Formula; Space group; System; Theory; Volume [Å³/atom]; measured
mullite-type Bi₂Al₄O₉; -; -; r2SCAN meta-GGA; 11.9; volume 11.91 Å³/atom (300 K, diffraction)
GeP; #166; -; r2SCAN+rVV10; 21.9; GeP (C2/m): volume 20.75 Å³/atom (90 K, diffraction)
Sr0.75Y0.25PtSn; Pnma; random alloy; r2SCAN meta-GGA; 23.8; -
Ge0.933Mg0.067Te; R3m; random alloy; r2SCAN+rVV10; 27.1; -
Tl3BiO3; P21/m; -; r2SCAN+rVV10; 21.0; -
(AgₓCu₁₋ₓ)₂CdSiS₄ (x = 0.375); #31; chemically disordered alloy; r2SCAN meta-GGA; 20.2; -
BaAl₄Se₇; #7; -; r2SCAN+rVV10; 26.2; volume 25.32 Å³/atom (93 K, diffraction)
Ag₃B₅O₉; #19; -; r2SCAN meta-GGA; 10.3; volume 10.33 Å³/atom (293 K, diffraction)
Sc₃OCl₇; #156; -; r2SCAN+rVV10; 23.0; -
russellite Bi₂WO₆; -; -; r2SCAN meta-GGA; 13.9; volume 13.55 Å³/atom (diffraction)
ordered InAs₀.₇₅P₀.₂₅; #215; -; r2SCAN+rVV10; 27.4; -
C12H18Cu4I4N4; P-1; -; r2SCAN+rVV10; 11.6; volume 12.21 Å³/atom (200 K, diffraction)
Ti0.75Sc0.25Rh3; Pm-3m; random alloy; r2SCAN meta-GGA; 14.2; -
Hg0.75Mn0.25Se; F-43m; random alloy; r2SCAN+rVV10; 27.8; -
CdₓPb₁₋ₓTe (x = 0.939); #216; chemically disordered alloy; r2SCAN+rVV10; 35.1; -
In5.333Sc0.667WO12; R-3; random alloy; r2SCAN meta-GGA; 12.2; -
Sr₄Ir₀.₂₅Rh₀.₇₅O₆; #167; chemically disordered alloy; r2SCAN meta-GGA; 14.7; -
Fe₂InO₄; #13; -; r2SCAN meta-GGA; 11.8; -
CrₓMn₁₋ₓAu₄ (x = 0.25); #87; chemically disordered alloy; r2SCAN meta-GGA; 17.0; -
VMoₓP₁₋ₓO₅ (x = 0.5); #85; chemically disordered alloy; r2SCAN+U+rVV10; 11.8; -
(VₓNb₁₋ₓ)₂GaC (x = 0.25); #194; chemically disordered alloy; r2SCAN meta-GGA; 13.8; -
CdTe₁₋ₓSeₓ (x = 0.629); #216; chemically disordered alloy; r2SCAN+rVV10; 30.6; -
GeSe1.938O0.062; I-42d; random alloy; r2SCAN+rVV10; 26.7; -
NbVₓP₁₋ₓO₅ (x = 0.25); #62; chemically disordered alloy; r2SCAN meta-GGA; 14.7; -
Co2Ta9S6; P-62m; -; r2SCAN meta-GGA; 17.8; -
Bi₂O₂Te₀.₃₇₅Se₀.₆₂₅; #139; chemically disordered alloy; r2SCAN meta-GGA; 19.4; -
ZrₓHf₁₋ₓO₂ (x = 0.75); #14; chemically disordered alloy; r2SCAN meta-GGA; 11.7; -
HgₓMg₁₋ₓTe (x = 0.743); #216; chemically disordered alloy; r2SCAN+rVV10; 34.4; -
SrW0.25Mo0.75O4; I41/a; random alloy; r2SCAN meta-GGA; 14.6; -
CuₓAg₁₋ₓAlS₂ (x = 0.5); #122; chemically disordered alloy; r2SCAN meta-GGA; 19.7; -
MoₓZr₁₋ₓSe₂ (x = 0.75); #160; chemically disordered alloy; r2SCAN+rVV10; 21.6; -
rock-salt LaAs; -; -; r2SCAN+rVV10; 29.4; volume 29.09 Å³/atom (diffraction)